DFT results

Calculations on Ca3Cd in Pm-3m with PET-OMat-S (machine-learned potential) yield a min. optical phonon freq. at Γ (imag. as negative) of 59.88 cm^-1.
With rVV10, we obtain for Mo₂S₃Se in Pm (remark: without LO-TO splitting) a top zone-centre optical mode of 427 cm^-1.
Calculations on platinum rhodium boride (PtRhB₂) in I-4m2 with AM05 yield a formation energy per atom of -0.02 eV/atom.
Calculations on barium gold gallium germanide (BaAu₂GaGe) in I-4m2 (-2.25% (110) biaxial strain, out-of-plane dimension fixed) with r2SCAN+SOC yield a DOS near EF (about ±0.2 eV) of 0.416 states/eV per atom, an elastic strain energy of 11.50 meV atom⁻¹ and a direction-averaged in-plane stress σip (positive for tension) of -3.845 GPa.
With GGA-PBEsol, we obtain for K₂Na₂OSe in P4mm (under biaxial strain of -0.8% in the (100) plane) an atomic volume of 22.0 Å3/atom.
Calculations on NiAs-type CrTe with BEEF-vdW (remark: without LO-TO splitting) yield a top zone-centre optical mode of 191 cm^-1.
Calculations on the Lu-Zr-In compound Lu₂ZrIn in P4/mmm (constrained to the Sc₂ZrIn lattice) with HSE yield a computed band gap Eg of 0.00 eV.
Calculations on rock salt SrO (under biaxial strain of +1.6% in the (001) plane) with r²SCAN (remark: without LO-TO splitting) yield a top zone-centre optical mode of 237 cm^-1. Measurements on unstrained SrO (Fm-3m) find a highest zone-centre phonon of 224 cm⁻¹.
Calculations on LuTeCl in P4/nmm with GGA-PBEsol yield an elastic constant C33 of 142.6 GPa, an elastic constant C44 of 32.88 GPa, a polycrystalline Poisson's ratio ν (Hill average) of 0.290, an aggregate compressional wave velocity VP of 3.855 km/s, an aggregate shear-wave velocity VS of 2.096 km/s and a θD from elastic constants of 243.5 K.
Calculations on AlGeO₃ in P-31m (5 GPa) with r²SCAN yield a lattice constant a of 4.783 Å, a lattice constant c of 5.694 Å, a ρ of 4.345 g/cm^3, a mean NN distance of 1.796 Å and a volume change of -3.208 %.
Calculations on Y2H2Te3Se in Pm with DFT-LDA (remark: doubtful: it includes the strain energy of another functional's geometry) yield a mixing enthalpy with respect to P21/m YHSe₂ and P21/m YHTe₂ of 13.10 meV atom⁻¹.
Calculations on Y₂SiSe in R-3m with GGA-PBEsol yield a min. optical phonon freq. at Γ (imag. as negative) of 135.5 cm^-1, an ab-plane electron-phonon resistivity at room temperature of 27.52 μΩ·cm, a phonon-limited electrical resistivity ρc at room temperature of 40.35 μΩ·cm, an electron-phonon mass enhancement parameter λ of 0.159 and an electronic MFP λe (T = 300 K) of 13.98 nm.